Calculated properties

crystal; space group; case; theory; remark; result; expt.
In₃GaO₆; #146; ε_biax = +1.5% in the (0001) plane, all other strains zero; RPBE; doubtful; directionally averaged hole effective mass (harmonic mean) 1.834 m_0; -
cuprous oxide; #224; -; DFT-r2SCAN; -; "elastic stiffness c44 6.95 GPa; Poisson's ratio (Hill) 0.468; longitudinal wave speed cL in a polycrystal 4.792 km s⁻¹; shear sound speed (polycrystalline) 1.184 km s⁻¹; ΘD (elastic) 171.9 K"; C44 = 10.9 GPa (cubic), Poisson's ratio = 0.455 (Cu2O type, Hill average from single-crystal elastic constants, ultrasonic pulse), longitudinal speed of sound = 4.5 km/s (single crystal), Debye temperature = 181 K (from elastic constants)